First-principles data

Crystal, Symmetry, System, Functional, Remark, Result, measured
tetragonal C1 N2 Nb1 Ti2, I4/mmm, -, r2SCAN+D3(BJ)-ATM, -, V/N 10 Å^3/atom, -
monoclinic Sr2FeNbO6 (strontium iron niobate), P21/c, "neutral Nb-on-Fe antisite, simulation box of 40 atoms", PBEsol0, not the ground state, computed widest band gap in the vicinity of the Fermi level 1.498 eV; computed energy gap between occupied and unoccupied states 0.000 eV; net magnetic moment of the simulation cell (spin only) 13 Bohr magnetons; max. atomic spin moment ms 4.030 Bohr magnetons, "undoped Sr2FeNbO6 (cubic double perovskite, Fm-3m): band gap 2.06 eV"
(100)-oriented orthorhombic ordered Mg0.4Zn0.6S surface, Imm2, 7.7-Å-thick slab, HSE06, -, VBM depth below vacuum 6.9 eV, -
Sc2ZrN3, P-3m1, "(10-10) surface, 8.3 Å film", r2SCAN, -, surface formation energy 2.9 J m-2, -
(100)-oriented monoclinic Al1 Ni5 Pt6 surface, C2/m, 19.4-Å-thick slab, BEEF-vdW, -, E_vac − EF 5.4 eV, -
trigonal O1 Zr2, P-3m1, -, LDA, -, DOS near EF (about ±0.4 eV) 0.409 states/eV per atom, -
LaY2Ni9, R-3m, -, r2SCAN, -, DOS near EF (about ±0.4 eV) 0.952 states/eV per atom, -
orthorhombic Ca2 Pd1 Pt3 Si4, C222, "neutral Pt vacancy defect (5-fold site), 30-site supercell, all Δμ = 0 relative to the elemental phases", SCAN+rVV10, doubtful: it includes the strain energy of another functional's geometry, ΔEf 4.3 eV, -
In5Ga2P4As3, Cm, "neutral As vacancy (site 3 of 3), 42-atom cell, from the pure elements", HSE06, doubtful: it includes the strain energy of another functional's geometry, ΔEf 2.7 eV, -
(010)-oriented monoclinic As1 Ge1 W1 surface, C2/m, 6.5-Å-thick slab, PBEsol, -, E_vac − EF 4.8 eV, -
(100)-oriented orthorhombic Au1 In1 Sr1 surface, Pnma, 11.5-Å-thick slab, HSE12s, -, computed bandgap energy 0.0 eV, -
Sc6PtSe5, C2/m, "(010) surface, 11.5 Å film", HSE06, -, computed minimum direct energy gap 0.303 eV, -
beta-Mn3Al9Si, -, "Zn on the Al site (13-fold site), substitution level 1/18", r2SCAN, "doubtful: the moment doesn't fit the electron count, so bands are partly filled on this k-mesh", net magnetic moment of the simulation cell (spin only) 10.77 Bohr magnetons; max. atomic spin moment ms 2.089 Bohr magnetons, -
(10-10)-oriented hexagonal YH3O3 surface, P63/m, 10.8-Å-thick slab, r2SCAN, -, computed bandgap energy 4.5 eV, -
triclinic MgTiO3 (magnesium titanate), P-1, "(001) face, 10.1-Å-thick slab", HSE06, -, computed bandgap energy 5.3 eV, bulk MgTiO3 (R-3): band gap 3.7 eV (298 K)
wurtzite aluminum arsenide, P63mc, -, TPSS, -, mh* (harmonic average over directions) 0.316 m0; median ħω of optical transitions 4.468 eV, -
(001)-oriented tetragonal Al1 O6 Ta2 surface, P42/mnm, 17.9-Å-thick slab, PBEsol, -, computed bandgap energy 0.7 eV, -
(100)-oriented tetragonal Cu2 Gd1 Ge2 surface, I4/mmm, 6.0-Å-thick slab, HSE06, doubtful: it includes the strain energy of another functional's geometry, surface formation energy 1.5 J m-2, -
rhombohedral Ni2 Ru5, R-3m, -, r2SCAN, -, DOS near EF (about ±0.2 eV) 1.266 states/eV per atom, -
Hf2Ta2GaSi, C2, -, N12, -, V/N 17 Å^3/atom, -
tetragonal Fe1 Ga2 Ni1, P4/mmm, "Si on the Ga site, substitution level 1/16", r2SCAN+rVV10, -, substitution energy -0.3 eV, -
rhombohedral C3 Hf3 N2 Ti2, R3m, "neutral H interstitial defect, simulation box of 40 atoms", r2SCAN, -, greatest distance moved by any host atom 0.149 Å, -
tetragonal Hf1 Ni2 Si2, I4/mmm, "Al on the Ni site, substitution level 1/10", r2SCAN-L, -, DOS near EF (about ±0.4 eV) 0.433 states/eV per atom, -
orthorhombic ordered Hf0.5Zr0.25Ti0.25GeO4, Pmm2, -, r2SCAN, -, mh* (harmonic average over directions) 1.714 m0; HfTiGe2O8–HfZrGe2O8 mixing energy (Imm2 endmembers as reference) 5.558 meV/atom, -
Mg2Cr2O7, -, "(110) film, about 15 Å thick (on the ordered crystal's own axes), with S for the outermost O", r2SCAN, -, max. atomic spin moment ms 1.478 Bohr magnetons, -
sinoite (disilicon dinitride oxide), -, -, LAK, -, V/N 12 Å^3/atom, volume 11.70 Å³/atom (diffraction)
Ti2ZnN, P63/mmc, "Co substituting for Zn, 1 in 8", r2SCAN, -, substitution energy 1.0 eV, -
cubic Al1 Cr4 W1, F-43m, -, PBEsol, -, DOS near EF (about ±0.4 eV) 0.683 states/eV per atom, -
Te6 Ti1 Zr2, -, "neutral Zr-on-Te antisite (next to 2 Ti and 1 Zr) in a sheet, 27-site supercell, all Δμ = 0 relative to the elemental phases", PBEsol, -, ΔEf 2.5 eV, -
Ca1 I6 Sr2, -, "neutral Sr vacancy defect in a sheet, 45-site supercell, all Δμ = 0 relative to the elemental phases", HSE06, -, ΔEf 7.9 eV, -
orthorhombic ordered CdS0.25Te0.75, Amm2, "As on the Te site (site 2 of 2), substitution level 1/12", r2SCAN+D3(BJ)+SOC, doubtful: it includes the strain energy of another functional's geometry, substitution energy 1.4 eV, -
tetragonal Cr1 Ga1 Pt6, P4/mmm, "Cd on the Ga site, substitution level 1/4", r2SCAN, -, DOS near EF (about ±0.4 eV) 0.895 states/eV per atom; electron spin polarization in an energy window around EF 38.12 %; net magnetic moment of the simulation cell (spin only) 11.23 Bohr magnetons; max. atomic spin moment ms 3.195 Bohr magnetons, -